DFT results

Task: estimate the PBEsol result for cubic nickel disilicide (Fm-3m).
Answer: bulk modulus K 158 GPa

Task: estimate the PET-OMAD-S (machine-learned potential) result for rhombohedral ordered HgSe0.25Te0.75 (R3m).
Answer: formation energy -0.14 eV per atom

Q: What does r²SCAN give for cubic niobium mononitride (Fm-3m)?
A: The mean Fermi velocity ⟨vF⟩ is 8.992 10⁵ m/s, the arithmetic mean of the Voigt and Reuss shear moduli is 128.0 GPa, the polycrystalline Young's modulus (Hill) is 339.5 GPa, the energy relative to the P63/mmc phase is 203.7 meV atom⁻¹, the Poisson's ratio from the Hill-averaged bulk and shear moduli is 0.326 and the longitudinal wave speed cL in a polycrystal is 7.744 km s⁻¹.
As measured, it has a shear modulus of 165 GPa (Voigt average of elastic constants measured by neutron scattering), a Young's modulus of 360 GPa (cubic, 298 K) and a Poisson's ratio of 0.26 (sound velocity). As measured, NbN (hexagonal epsilon-NbN, P63/mmc) has a longitudinal speed of sound of 8.77 km/s (ceramic, 300 K, ultrasonic interferometry).

Q: What does MACE-MPA-0+D3(BJ) (machine-learned potential) give for monoclinic lanthanum lutetium oxide (P21/m)?
A: The atomic volume is 14.3 Å³/atom.

Q: What does LDA give for tetragonal SnZrSe4 (I-4) (in the unit cell of ZrSnS4)?
A: The calculated energy band gap is 0.52 eV.

Q: What does PBEsol give for trigonal ordered Cd0.5Hg0.5S0.5Te0.5 (P3m1) (uniaxially strained by +2.4% along [0001])?
A: The mean ε_trans is -0.741 %.

Q: What does PBE give for monoclinic CuMgO2 (Cm)?
A: The atomic volume is 12.1 Å³/atom.

Task: estimate the MEAM (force field) result for B2 MnNi ((001) biaxial strain, ε = +2%).
Answer: energy difference ΔE with respect to the unstrained lattice -3.713 meV atom⁻¹ and mean in-plane stress σ∥ (positive = tensile) -1.322 GPa

Task: estimate the PBEsol result for monoclinic NaCO2 (P21/c) (uniaxially strained by +1% along [010]).
Answer: lattice constant a 3.437 Å, b 5.316 Å, c-axis length 10.41 Å, density 2.342 g/cc, average nearest-neighbor distance ⟨dNN⟩ 1.535 Å and d_min(Na–first shell) 2.343 Å
Experiment gives NaCO2 (P21/c) a = 3.479 Å (X-ray diffraction, on the paper's own axes).

Task: estimate the rev-vdW-DF2 result for orthorhombic GaIn2As3 (Imm2).
Answer: atomic volume 27.6 Å³/atom

Task: estimate the PBEsol result for monoclinic ordered Sc0.625Al0.125In0.25N (P2) ((001) biaxial strain, ε = -0.75%).
Answer: electron effective mass m* 0.45 mₑ

Q: What does PBEsol give for tetragonal Hf3La2Li2Se10 (I4/mmm) (pressurized to 4 GPa)?
A: The calculated energy band gap is 0.00 eV.

Q: What does r²SCAN give for body-centered cubic zirconium (pressurized to 1 GPa)?
A: The atomic volume is 22.7 Å³/atom.
As measured, Zr (Im-3m) at ambient pressure has a volume of 23.72 Å³/atom (diffraction).

Q: What does rev-vdW-DF2 give for rhombohedral silver gallium oxide (R3m) (remark: doubtful)?
A: The density of states within about 0.2 eV of the Fermi energy is 0.192 states/eV per atom.

Q: What does PBEsol give for trigonal Ti2Si3C5 (P3m1) (uniaxially strained by -1% along [0001])?
A: The lowest ω_opt(Γ) (< 0 if imaginary) is 91.53 1/cm.

Task: estimate the MACE-MPA-0 (machine-learned potential) result for PtSn4-type Sn4Ir ((001) biaxial strain, ε = -1.5%).
Answer: atomic volume 23.2 Å³/atom
Measurements on unstrained Sn4Ir (I41/acd) find a volume of 22.66 Å³/atom (diffraction).